DFT results

compound & space group & system & functional & remark & result & measured \\
\hline
Ba3Nb4O13 & C2/c & - & r2SCAN & - & shear modulus 12 GPa; Young's modulus 32 GPa & - \\
BaGa2As2 (10-1) & P21/c & - & r2SCAN & - & surface energy 0.5 J/m² & - \\
Pd8B & Fm-3m & - & r2SCAN & - & volume 14 Å³ per atom & - \\
Ag2Au8In & C2/m & - & r2SCAN & - & net moment 0.0 μB per atom & - \\
GeSbTe3 & R-3 & - & r2SCAN & - & electronic permittivity by r2SCAN 18.31 & - \\
D0a TaNi3 & - & - & r2SCAN & - & net moment 0.0 μB per atom & - \\
Tb2Ni2Sn (011) & Immm & spin polarization neglected & r2SCAN & - & work function 4.2 eV & - \\
GaSb2Te & P4/mmm & - & r2SCAN+rVV10 & - & volume 27 Å³ per atom & - \\
Nd2Ga2Te (01-15) & R-3m & - & r2SCAN & - & surface energy 0.8 J/m² & - \\
SrMg2Ga2N4 & C2/m & - & an estimate of Ce³⁺'s light (r2SCAN+U ΔSCF and a learned potential's force constants, scaled to measurement) & - & estimated energy of Ce³⁺'s 5d-4f emission 2.32 eV & - \\
Ca2LaIr & Cmcm & - & r2SCAN & - & density 5.39 g/cm³; energy above competing phases -10 meV/atom; cohesive energy 4.25 eV/atom; states at Fermi level 0.47 per eV per atom & - \\
Pt2Mo-type MoNi2 & Immm & (015) surface, no spin & r2SCAN & - & surface energy 2.9 J/m² & - \\
magnesium chromate & C2/m & - & r2SCAN & - & volume 12 Å³ per atom & volume 12.47 Å³/atom (diffraction) \\
GdFe5Si3 & P4/mmm & - & r2SCAN+rVV10 & - & shear modulus 66 GPa; Young's modulus 171 GPa & - \\
Pd7B3 (21-31) & P63mc & - & PBEsol & - & surface energy 1.8 J/m² & - \\
Ca16Cr15O42(SO6) & P-1 & - & r2SCAN+U & the magnetic order is undecided & net moment 0.1 μB per atom & - \\
AgZn2InS4 & I-42m & - & HSE06 with spin-orbit coupling & - & excess of the least direct gap over the band gap by HSE06 with spin-orbit coupling 0.00 eV; narrowing of HSE06's band gap by spin-orbit coupling 0.01 eV & - \\
anti-K2NiF4-type Ba4Bi2O & - & - & r2SCAN & - & share of the equilibrium shape on {001} 37.2 % & - \\
Mg2GeSiN4 & Pmn21 & - & HSE06 & - & calculated least direct gap 4.00 eV; calculated band gap with spin-orbit coupling 4.00 eV; density 3.85 g/cm³; energy above competing phases 54 meV/atom & - \\
PtBe7Sn8As16 & I-4 & - & r2SCANh & - & net moment 0.0 μB per atom & - \\
BaCaHf7O16 & R3 & - & r2SCAN0 & - & calculated band gap 7.1 eV & - \\
KPb4Se5 & C2/m & (31-2) surface & r2SCAN+rVV10 & - & surface energy 0.3 J/m² & - \\
LaY17Bi6O36 & P1 & - & r2SCANh & - & energy of formation -3.1 eV per atom & - \\
CaGaP (210) & P4/nmm & - & r2SCAN & - & surface energy 0.6 J/m² & - \\
Hf4SiN3 & P63/mmc & interstitial Co & r2SCAN & with the framework broken & binding energy of one added Co atom 0.83 eV & - \\
ZnTi6N4 (0001) & R-3m & - & RPBE & - & adsorption energy of CO by RPBE -2.63 eV & - \\
Nd3Au3Sb4 (321) & I-43d & - & r2SCAN+rVV10 & may be polar & surface energy 1.2 J/m² & - \\
Zr2V3Si4 & P21/c & - & r2SCAN & - & volume 15 Å³ per atom & - \\
MgZn3O4 & Cm & - & r2SCAN & - & electronic permittivity by r2SCAN 3.80 & - \\
SrZn2As2 & P-3m1 & neutral Zn vacancy & r2SCAN+rVV10 & - & change of the net moment by a vacancy 0.00 μB & - \\
gamma2-Mn5Al8 & R3m & - & r2SCAN & the magnetic order is undecided & largest atomic moment 3.31 μB; magnetisation 0.23 T; size of the spin polarisation at Fermi level 19 % & - \\
rock-salt scandium mononitride & Fm-3m & - & r2SCAN & - & surface energy of the lowest termination of the easiest face 1.36 J/m² & - \\